DFT results

crystal, symmetry, case, method, remark, valence band maximum below the vacuum level [eV], experiment
Ga3Te2Se, C2/m, "2D form, 2-layer stack", HSE06@PBE, -, 5.37, -
InCu3O2, R-3m, "(0001) surface, 9.7 Å film", DFT (r2SCAN), -, 4.49, -
Hf3TiSSe7, Cm, "sheet, 2 layers", PW91, -, 5.59, -
LaBiO2I2, P4mm, "sheet, 2 layers", r2SCAN+rVV10, doubtful, 6.75, -
rock salt zinc oxide(110) surface, Fm-3m, 6.0 Å thick layer, hybrid DFT (HSE06), -, 6.16, ZnO (P63mc): ionisation energy 8 eV (approximate)
WSSe, R3m, "sheet, 3 layers", PBE+D3(BJ), doubtful, 3.80, -
ZrSiC2(11-20) surface, P6_3mc, 8.3 Å thick layer, optB88-vdW, -, 3.65, -
ordered In0.4Ga0.6Sb(100) surface, Imm2, 6.7 Å thick layer, DFT (r2SCAN), -, 4.83, -
ordered Zr0.5Ti0.5O2(100) surface, I-4m2, 7.8 Å thick layer, hybrid DFT (HSE06), -, 7.81, -
MnSb2F12, P-1, "2D form, 1L", hybrid DFT (HSE06), -, 9.92, -
rock salt calcium sulfide(001) surface, -, 8.5 Å thick layer, DFT-PBEsol, -, 4.84, -
ordered Sn0.5Ge0.5SSe, Pm, "2D form, 1L", HSE06@PBE, doubtful, 6.57, -
B2NP, P3m1, "(11-20) surface, 5.8 Å film", DFT (LDA), -, 5.50, -
In3P2Sb(010) surface, Imm2, 13.1 Å thick layer, r2SCAN+rVV10, -, 4.82, -
2H-WTe2, P63/mmc, "sheet, 2 layers", revPBE, -, 4.44, -
wurtzite cadmium sulfide(10-10) surface, P6_3mc, 7.1 Å thick layer, r2SCAN+D4, -, 6.18, CdS (P63mc): ionisation energy 7.26 eV (photoemission)
ordered Mg0.5Zn0.5O(010) surface, Cm, 6.5 Å thick layer, DFT-PBEsol, -, 5.73, -
B1 magnesium oxide(110) surface, -, 4.5 Å thick layer, DFT (r2SCAN), -, 4.60, MgO (Fm-3m): ionisation energy 6.7 eV (MIES)
Ge2CO2, I-4m2, "2D form, 2-layer stack", PBE0@PBE, -, 8.74, -
Bi2InSbTe6, Cm, "2D form, 2-layer stack", PBE+D3(BJ), doubtful, 4.99, -
rutile tin dioxide(110) surface, P4_2/mnm, 13.5 Å thick layer, HSE06@PBE, -, 8.87, SnO2 (P42/mnm): ionisation energy 7.9 eV
SnGeSi4(010) surface, Cm, H-terminated 8.0 Å slab, WC, -, 4.65, -
BaMg2P2(11-20) surface, P-3m1, 8.8 Å thick layer, PBE+D4, -, 4.20, -
alpha-titanium trichloride, R-3, "2D form, 2-layer stack", DFT (r2SCAN), -, 5.62, -